Computed values

Within DD-RSH-CAM, a neutral S antisite on the Zn site (site 2 of 2) in Mg1 S3 Zn2 (space group P31m, No. 157) (36-atom supercell) is found to have a calculated widest gap near the Fermi level of 3.029 eV and a calculated gap between filled and empty levels of 3.029 eV.
A neutral N vacancy defect (site 2 of 2) in wurtzite-derived beryllium silicon nitride (32-atom supercell) was studied in HSE, where its calculated widest gap near the Fermi level equals 2.951 eV, its calculated gap between filled and empty levels equals 1.323 eV, its net spin moment of the cell equals 1 μB and its largest spin moment on one atom equals 0.084 μB.
Within PBEsol+D3, As1 Ga6 P5 (space group P31m, No. 157) is found to have a calculated widest gap near the Fermi level of 1.188 eV and a calculated gap between filled and empty levels of 1.188 eV.
Within MVS, B-Ta2O5 (space group C2/c) is found to have a calculated widest gap near the Fermi level of 3.872 eV and a calculated gap between filled and empty levels of 3.872 eV. Measurements on Ta2O5 (Amm2) find a band gap of 4.0 eV (powder, diffuse reflectance).
Within DFT-LDA, molybdic anhydride (space group P1, No. 1) is found to have a calculated widest gap near the Fermi level of 1.816 eV and a calculated gap between filled and empty levels of 1.816 eV. Measurements on MoO3 (Pnma) find a band gap of 2.9 eV (crystalline).
A neutral Te vacancy defect (site 1 of 5) in Hg6 Se1 Te5 (space group Pm, No. 6) (24-atom supercell) was studied in r²SCANh, where its calculated widest gap near the Fermi level equals 0.402 eV and its calculated gap between filled and empty levels equals 0.402 eV.
A neutral Zn vacancy defect (site 3 of 3) in Hg1 Mg2 S6 Zn3 (space group Cm, No. 8) (36-atom supercell) was studied in HSE, where its calculated widest gap near the Fermi level equals 2.266 eV and its calculated gap between filled and empty levels equals 2.266 eV.
A neutral As-on-Tl antisite (next to 1 Ag, 1 As, 6 Se and 2 Tl) in AgTl2AsSe4 (space group P1) (32-atom cell) was studied in HSE, where its calculated widest gap near the Fermi level equals 1.134 eV and its calculated gap between filled and empty levels equals 1.134 eV.